Simulation summary

TaGaOCl4 [C2, monoclinic], 2D sheet, 3 ML / TM / ionisation energy: 6.9 eV
L21 TaCo<sub>2</sub>Al, Y<sub>Ta</sub> center, substituted fraction x = 1/8 / SOGGA11 / DOS near E<sub>F</sub> (about ±0.4 eV): 0.680 states/eV per atom / spin polarisation in the vicinity of the Fermi level: 3.26 % / net spin magnetisation per cell: 11.78 μB / largest local magnetic moment (spin contribution): 0.813 μB
TaMoSe4 [Cm], sheet, 2 layers / r²SCAN+SOC / electron affinity: 5.3 eV
Y3O [R-3c], Cl substituting for O, 1 in 8 / WC / DOS near E<sub>F</sub> (about ±0.4 eV): 1.102 states/eV per atom
SrCaGeS4 [Fdd2] / AM05 / computed band gap: 2.2 eV
rhombohedral BiSbSe<sub>2</sub>Te [R3m], ultrathin sheet, 1L / r²SCAN+D3(BJ) / computed E<sub>g</sub> (direct): 1.349 eV [lab value: bulk BiSbSe2Te (tetradymite solid solution, R-3m): band gap 0.3 eV (77 K, scanning tunneling spectroscopy)]
SiAs<sub>2</sub>, V<sub>Si</sub><sup>×</sup> center (site 1 of 2) in a sheet, supercell of 48 atoms / LDA / ionisation energy: 5.0 eV
orthorhombic Sr<sub>2</sub>Ag<sub>4</sub>SbAs<sub>3</sub> [C222] / HISS / DOS near E<sub>F</sub> (about ±0.4 eV): 0.184 states/eV per atom
orthorhombic Sc<sub>4</sub>Ga<sub>3</sub>Si [Pmm2], Sb<sub>Si</sub> center, substituted fraction x = 1/4 / PET-OMat-S (machine-learned potential) / ΔE<sub>sub</sub>: 0.1 eV
thortveitite-type Sc<sub>2</sub>Si<sub>2</sub>O<sub>7</sub>, Pd<sub>Sc</sub> center, with 16.7% palladium / HSE / computed largest spacing between adjacent energy levels near the Fermi level: 2.601 eV / computed occupied-unoccupied gap: 2.487 eV / net spin magnetisation per cell: 1 μB / largest local magnetic moment (spin contribution): 0.652 μB
monoclinic Li<sub>6</sub>Ba<sub>4</sub>TaNbN<sub>8</sub> [C2] / LDA / directionally averaged hole effective mass (harmonic mean): 1.706 m_0
tetragonal MnFeCo<sub>2</sub>Ni<sub>4</sub> [P-4m2] / r²SCAN / DOS near E<sub>F</sub> (about ±0.4 eV): 0.695 states/eV per atom / spin polarisation in the vicinity of the Fermi level: -54.21 % / largest local magnetic moment (spin contribution): 3.547 μB
rhombohedral KNa<sub>2</sub>BiBr<sub>6</sub> [R3], V<sub>Na</sub><sup>×</sup> center (site 2 of 2), supercell size: 30 atoms, reference: pure elements / MACE-MPA-0 (machine-learned potential) / defect formation energy: 3.0 eV
monoclinic Sb<sub>6</sub>Se<sub>4</sub>Te<sub>5</sub> [C2/m], ultrathin sheet, 1L / rVV10 / electron affinity: 4.8 eV
trigonal CuAl<sub>5</sub> [P-3m1], Pb<sub>Al</sub> center (site 3 of 3), substituted fraction x = 1/20 / LDA / DOS near E<sub>F</sub> (about ±0.4 eV): 0.391 states/eV per atom
tetragonal Ni<sub>9</sub>ZnGa<sub>2</sub> [P4/mmm], Ag<sub>Ni</sub> center (site 3 of 4), substituted fraction x = 1/36 / GGA-PBEsol / DOS near E<sub>F</sub> (about ±0.4 eV): 1.091 states/eV per atom / spin polarisation in the vicinity of the Fermi level: -28.58 % / net spin magnetisation per cell: 9.905 μB / largest local magnetic moment (spin contribution): 0.407 μB